DFT results

According to DFT-PBE, C1 Ge3 (No. 156) (at 8 GPa) has a volume of 17 Å³/atom. At the DFT-r2SCAN level, the lanthanum lutetium aluminum oxide La₂LuAlO₆ (No. 146) shows a volume of 14 Å³/atom. Experiment gives As1 I3 (R-3) at ambient pressure a volume of 40.19 Å³/atom (diffraction). According to r2SCAN+D3(BJ), As1 I3 (No. 148) (at 1 GPa) has a volume of 35 Å³/atom. In experiments on GaN (P63mc) at ambient pressure, the volume is 11.52 Å³/atom (diffraction). According to GFN1-xTB (tight binding), the gallium nitride GaN (at 3 GPa) has a volume of 13 Å³/atom. According to DFT-PBE, C1 O4 Si1 (No. 4) has a volume of 11 Å³/atom. According to DFT-PBE, Mg5CuO6 (P2/m) has a volume of 10 Å³/atom. At the PET-MAD-S 1.6 (machine-learned potential) level, the yttrium indium nitride YInN₂ (No. 166) shows a volume of 13 Å³/atom. At the DFT-PBE level, ordered Ba₀.₅Sr₀.₅Al₄ (No. 65) (-0.8% uniaxial strain along [100]) shows a volume of 23 Å³/atom. In experiments on Sr2NBr (R-3m), the volume is 24.37 Å³/atom (diffraction). At the optB88-vdW level, Sr2NBr (R-3m) shows a volume of 25 Å³/atom. According to GFN1-xTB (tight binding), zinc-blende Si₀.₅Ge₀.₅ (-0.75% biaxial strain in the (001) plane) has a volume of 23 Å³/atom. According to revPBE, V₄Pd₂AlBi intermetallic (No. 8) has a volume of 16 Å³/atom. Experimentally, LiZn (Fd-3m) at ambient pressure has a volume of 15.14 Å³/atom (diffraction). At the PET-OMat-S (machine-learned potential) level, LiZn intermetallic (No. 166) (at 3 GPa) shows a volume of 14 Å³/atom. According to MACE-MPA-0 (machine-learned potential), IrRhPd₂ intermetallic (No. 12) (-1% uniaxial strain along [001]) has a volume of 15 Å³/atom. At the PET-OMat-S (machine-learned potential) level, C1 N1 Nb2 (No. 74) shows a volume of 11 Å³/atom. At the DFT-PBEsol level, ordered Ta₀.₂₅Nb₀.₇₅ (No. 225) (-2% biaxial strain in the (001) plane) shows a volume of 17 Å³/atom. According to PET-MAD-S 1.6 (machine-learned potential), As1 Ga3 P2 (No. 44) has a volume of 21 Å³/atom.